Task: estimate the r2SCAN meta-GGA result for the tetragonal HfVAu$_{4}$(110) surface (P4/mmm) (4.9-Å-thick slab).
Answer: total magnetic moment per atom 0.42 μB per atom

Task: estimate the HSE06 hybrid DFT result for a (100)-oriented slab of Ti$_{2}$C (dititanium carbide) (about 10 Å thick, with zirconium in place of the outermost titanium).
Answer: total magnetic moment per atom 0.13 μB per atom

Q: What does r2SCAN meta-GGA give for the monoclinic Co$_{2}$Pt$_{2}$NiAl(010) surface (C2/m) (3.7-Å-thick slab)?
A: The total magnetic moment per atom is 0.81 μB per atom.

Q: What does LDA+SOC give for tetragonal NpAsTe (P4/nmm)?
A: The total magnetic moment per atom is 1.01 μB per atom.

Task: estimate the HSE06 hybrid DFT result for SmCu2Sn2 (P4/nmm, tetragonal).
Answer: total magnetic moment per atom 1.21 μB per atom

Task: estimate the DFT (PBEsol) result for the rhombohedral Co$_{4}$Pd(11$\bar{2}$0) surface (R$\bar{3}$m) (5.1-Å-thick slab).
Answer: total magnetic moment per atom 1.47 μB per atom

Task: estimate the r2SCAN+D3(BJ) result for triclinic LuSc$_{5}$IrO$_{12}$ (P1).
Answer: total magnetic moment per atom 0.16 μB per atom

Task: estimate the DFT (PBEsol) result for the (0001) surface of Fe7Ni2 (P-3m1) (14.6 Å film).
Answer: total magnetic moment per atom 2.17 μB per atom

Task: estimate the DFT (PBEsol) result for the orthorhombic Sr$_{2}$GdO$_{4}$(010) surface (Pbam) (10.0-Å-thick slab).
Answer: total magnetic moment per atom 0.86 μB per atom

Task: estimate the PBEsol+D3 result for cubic NdP (neodymium phosphide) (Fm$\bar{3}$m).
Answer: total magnetic moment per atom 1.52 μB per atom

Q: What does DFT (PBEsol) give for the orthorhombic CoAsO$_{4}$(110) surface (Imma) (4.0-Å-thick slab)?
A: The total magnetic moment per atom is 0.33 μB per atom.

Q: What does OFR2 give for tetragonal MnSi$_{2}$ (manganese disilicide) (I4/mmm)?
A: The total magnetic moment per atom is 0.32 μB per atom.

Task: estimate the r2SCAN meta-GGA result for monoclinic Fe$_{2}$Pt$_{2}$Ni$_{5}$ (C2/m).
Answer: total magnetic moment per atom 1.17 μB per atom

Task: estimate the TM result for the monoclinic La$_{2}$FeCoCGe$_{2}$(010) surface (Cm) (4.0-Å-thick slab).
Answer: total magnetic moment per atom 0.14 μB per atom

Task: estimate the DFT-LDA result for a (001)-oriented slab of Ru$_{2}$Co$_{3}$ (roughly 13 Å in thickness, a {110} face of the cubic parent, outermost ruthenium substituted with iridium).
Answer: total magnetic moment per atom 0.78 μB per atom

Task: estimate the r2SCAN meta-GGA result for a (100)-oriented slab of Nb$_{3}$W$_{4}$Mo$_{4}$ (≈14-Å-thick layer with the outermost W substituted by Co, indices in the ordered crystal's lattice basis) (remark: doubtful).
Answer: total magnetic moment per atom 0.34 μB per atom

Task: estimate the HSE06 hybrid DFT result for tetragonal Ba$_{2}$SrMnS$_{5}$O (I4mm).
Answer: total magnetic moment per atom 0.10 μB per atom

Task: estimate the r2SCAN meta-GGA result for the hexagonal Sr$_{3}$MnN$_{3}$(0001) surface (P6$_{3}$/m) (5.2-Å-thick slab).
Answer: total magnetic moment per atom 0.14 μB per atom

Q: What does HSE06+D3(BJ) give for a two-dimensional (2D) nanosheet of monoclinic VSn$_{3}$S$_{3}$Se$_{5}$ (Pm) (2-layer slab)?
A: The total magnetic moment per atom is 0.08 μB per atom.

Q: What does HSE06 hybrid DFT give for orthorhombic GdCoSi$_{3}$ (Fmm2)?
A: The total magnetic moment per atom is 1.40 μB per atom.

Q: What does SOGGA give for the trigonal Co$_{3}$PdNi$_{2}$(11$\bar{2}$0) surface (P3m1) (3.8-Å-thick slab)?
A: The total magnetic moment per atom is 1.25 μB per atom.

Q: What does BEEF-vdW give for monoclinic Fe$_{2}$Co$_{8}$Ni$_{5}$Pd (Cm)?
A: The total magnetic moment per atom is 1.39 μB per atom.

Task: estimate the r2SCAN meta-GGA result for monoclinic MnFe$_{3}$Al$_{2}$B$_{4}$ (Cm).
Answer: total magnetic moment per atom 0.50 μB per atom
In experiments on Fe0.75Mn0.25Al0.5B (alloy, Cmmm), the saturation moment per atom is 0.36 μB (2 K, SQUID saturation magnetization).

Q: What does r2SCAN meta-GGA give for Co3Si2Ge (P-3m1)?
A: The total magnetic moment per atom is 0.46 μB per atom.